Computed values

| Compound | Symmetry | Case | Functional | Computed band gap [eV] | experiment |
|---|---|---|---|---|---|
| rhombohedral F3 Rh1 | R-3c | - | DFT-HSE06 | 3.14 | - |
| tetragonal Fe2 Ge2 La1 | I4/mmm | -0.8% [100] uniaxial strain | PBEsol+DMFT | 0.00 | unstrained Fe2 Ge2 La1 (I4/mmm): band gap 0 eV (a metal, no gap) |